{"compound": "C2H7N3O2", "space_group": "P-1", "system": "at 2 GPa", "method": "HISS", "theoretical minimum direct band gap [eV]": 5.579, "harmonic mean of the directional hole effective masses [mₑ]": 2.700}
{"compound": "ordered RuSi0.75Ge0.25", "space_group": "R3", "method": "DFT (r2SCAN)", "remark": "doubtful: the gap is so narrow that the bands may be inverted", "harmonic mean of the directional hole effective masses [mₑ]": 1.297}
{"compound": "Cd2S2SeSn", "space_group": "I4mm", "system": "biaxial ε∥ = +1.5%, (110) plane", "method": "SevenNet-0 (machine-learned potential)", "remark": "doubtful: it relaxed to a cell whose proportions differ from the given one's by over 8%", "volume [Å3/atom]": 24.6}
{"compound": "S7Sn3TeZr", "space_group": "P3m1", "method": "rev-vdW-DF2", "volume [Å3/atom]": 24.0}
{"compound": "AgSbTe2", "space_group": "Cmmm", "system": "cell parameters taken from AuSbTe2", "method": "DFT (r2SCAN)", "remark": "doubtful", "average vF [10⁵ m/s]": 8.099}
{"compound": "In4O9Sr3", "space_group": "R32", "method": "DFT (r2SCAN)", "theoretical band-gap energy [eV]": 2.17}
{"compound": "spinel Ni3Se4", "system": "biaxial ε∥ = +1.5%, (001) plane", "method": "HSE12s", "theoretical band-gap energy [eV]": 0.00, "experiment": "unstrained Ni3Se4 (C2/m): band gap = 0 eV (metallic, no gap)"}
{"compound": "Zr2FeSi2", "space_group": "C2/m", "method": "hybrid DFT (HSE06)", "formation enthalpy [eV/atom]": -0.67}
{"compound": "Rb2AgRuF6", "space_group": "Fm-3m", "system": "on the lattice of Rb2KRuF6", "method": "DFT (PBEsol)", "net magnetic moment μ [μB/atom]": 0.10}
{"compound": "AgCu", "space_group": "P4/mmm", "system": "+1% axial strain in the [100] direction", "method": "EAM (force field)", "volume [Å3/atom]": 14.7}
{"compound": "CaBr2", "space_group": "R-3m", "system": "on the lattice of SrBr2", "method": "DFT (LDA)", "electron effective mass [mₑ]": 0.37}
{"compound": "Tl2MnF4", "space_group": "I4/mmm", "method": "DFT (PBEsol)", "lowest zone-centre optic mode frequency (negative when imaginary) [cm-1]": 25.93}
{"compound": "CePtPO", "space_group": "P4/nmm", "system": "at 16 GPa", "method": "revTPSS", "electronic density of states near the Fermi level (within about 0.2 eV) [states/eV per atom]": 0.903}
{"compound": "BrHIIn", "space_group": "P3m1", "method": "r2SCAN+D3(BJ)", "crystal density [g/cm3]": 5.771, "⟨dNN⟩ [Å]": 2.589, "unit cell dimension a [Å]": 3.766, "c-axis length [Å]": 30.23, "average distance from the In site to its 3 nearest neighbors [Å]": 2.175}
{"compound": "AuMg4PdPt2", "space_group": "R-3m", "method": "EAM (force field)", "volume [Å3/atom]": 18.1}
{"compound": "Ni4RhTa", "space_group": "F-43m", "system": "biaxial ε∥ = +1%, (111) plane", "method": "PET-OMat-S (machine-learned potential)", "E(ε) − E(0) [meV per atom]": 3.106, "avg. in-plane stress (+ = tension) [GPa]": 3.996}
{"compound": "Ca3NP2Y", "space_group": "Immm", "system": "+1.5% [001] uniaxial strain, lateral dimensions fixed", "method": "GW (G0W0 from HSE06)", "theoretical band-gap energy [eV]": 1.73}
{"compound": "Al4As3N", "space_group": "Amm2", "system": "at 8 GPa", "method": "DFT (r2SCAN)", "maximum distance from Al to its first-shell neighbors [Å]": 2.309, "volumetric change [%]": -7.527}
{"compound": "As4Cu2Mg2Sr3", "space_group": "P-3m1", "method": "PET-OMat-S+D3(BJ) (machine-learned potential)", "modulus of rigidity (Hill average) [GPa]": 42.04, "polycrystalline Young's modulus (Hill) [GPa]": 101.3, "C11 [GPa]": 125.2, "C12 [GPa]": 33.95, "C13 [GPa]": 28.85, "C33 [GPa]": 88.27}
{"compound": "Cr3Mo4Nb2", "space_group": "P-3m1", "method": "TM", "remark": "doubtful: it includes the strain energy of another functional's geometry", "formation enthalpy [eV/atom]": 0.08}
{"compound": "CS2", "space_group": "Pa-3", "system": "at 2 GPa", "method": "HSE06+D3", "volume [Å3/atom]": 23.5}
{"compound": "Br6OsTl", "space_group": "R-3m", "method": "DFT (PBEsol)", "remark": "doubtful", "electron effective mass [mₑ]": 1.03}
{"compound": "ordered Rb0.5K2.5As", "space_group": "P3m1", "method": "r2SCAN0", "theoretical band-gap energy [eV]": 1.45}
{"compound": "Ag2InSc3", "space_group": "P4/mmm", "method": "DFT (PBEsol)", "formation enthalpy [eV/atom]": -0.37}
{"compound": "Cs2H2Te", "space_group": "C2/c", "method": "sX-LDA", "electron effective mass [mₑ]": 0.57}
{"compound": "CCo2", "space_group": "Pbcn", "method": "DFT (r2SCAN)", "bulk elastic modulus [GPa]": 291}
{"compound": "In2O2S3Sr2", "space_group": "C2/m", "method": "DFT (PBEsol)", "electron effective mass [mₑ]": 0.24}
{"compound": "AlGa2GdNi4", "space_group": "R-3m", "method": "DFT (PBEsol)", "net magnetic moment μ [μB/atom]": 0.89}
{"compound": "In6S2Se2Te5", "space_group": "C2/m", "system": "cell parameters taken from Sb6S2Se2Te5", "method": "r2SCAN+D3(BJ)", "electronic density of states near the Fermi level (within about 0.4 eV) [states/eV per atom]": 0.225}
{"compound": "IrMnPt6", "space_group": "I4/mmm", "method": "v2-sregTM", "net magnetic moment μ [μB/atom]": 0.00}
{"compound": "CuGa2Hf2Ni3", "space_group": "P3m1", "method": "PET-OMat-S (machine-learned potential)", "formation enthalpy [eV/atom]": -0.52}
{"compound": "O5PbSr4", "space_group": "C2/m", "method": "DFT (PBEsol)", "remark": "doubtful", "electron effective mass [mₑ]": 1.67}